Simulation summary

γ-Ge3N4 [Fd-3m] / BEEF-vdW / formation energy per atom: 0.17 eV/atom [experimental value: Ge3N4 (phase not stated): formation enthalpy -15.7 kcal/mol (298 K)]
thallium metal [P6_3/mmc] / OFR2 / bulk elastic modulus: 35 GPa [experimental value: bulk modulus 35.9 GPa (300 K)]
rock-salt sodium iodide / PBE+D3 / highest Γ-point phonon frequency including LO-TO splitting: 179 1/cm / νLO(Γ): 179 1/cm [experimental value: zone-centre LO phonon 178 cm⁻¹ (rock salt)]
magnesia [Fm-3m], on the r2SCAN structure / an optimally tuned hybrid / calculated Eg^dir: 8.20 eV [experimental value: band gap 7.8 eV (direct)]
beryllium diiodide [I4_1/acd] / PBE+D3 / a: 12.037 Å / length of lattice vector c: 21.319 Å [experimental value: a = 12.19, c = 21.325 Å (diffraction)]
Na2Be4B4O11 [P1] / r²SCANh / a: 8.812 Å / unit-cell parameter b: 12.708 Å / length of lattice vector c: 15.189 Å / α: 90.00 degrees / angle between the a and c axes: 89.98 degrees / angle between the a and b axes: 69.63 degrees
Ca2Fe2O5 [Pnma] / r²SCAN+rVV10 / bulk elastic modulus: 141 GPa
α-BFO / HSE06 / elastic stiffness c33: 142 GPa / elastic stiffness c44: 28.5 GPa / elastic stiffness c66: 55.7 GPa [experimental value: C44 40 GPa (by acoustic pump-probe spectroscopy, on a single crystal)]
hafnium nickel stannide half-Heusler / HSE06+D3 / a: 5.993 Å [experimental value: a = 6.08 Å (half-Heusler, MgAgAs type)]
hexagonal CrH [P63/mmc] / vdW-DF-cx / site-resolved spin magnetic moment of Cr: 0.00 Bohr magnetons
zinc-blende CuCl [F-43m] / LDA / bulk elastic modulus: 74 GPa [experimental value: bulk modulus 38.1 GPa (powder, high-pressure neutron diffraction)]
inverse spinel NFO [Imma] / BEEF-vdW / formation energy per atom: -1.20 eV/atom [experimental value: NiFe2O4 (Fd-3m): formation enthalpy -1081.1 kJ/mol]
alpha-manganese monoarsenide [P6_3/mmc] / r²SCAN+D4 / a: 3.731 Å / length of lattice vector c: 5.673 Å [experimental value: a = 3.72, c = 5.7 Å (NiAs type)]
CeRhIn5 [P4/mmm] / PBE / a: 4.711 Å / length of lattice vector c: 7.563 Å [experimental value: a = 4.652, c = 7.544 Å (single crystal, single-crystal X-ray diffraction)]
GaMnFe2 [Fm-3m] / RPBE / average volume per atom: 11.8 Å3/atom
hexagonal germanium oxide / PBE / a: 5.094 Å / length of lattice vector c: 5.768 Å [experimental value: a = 4.972, c = 5.648 Å (quartz type)]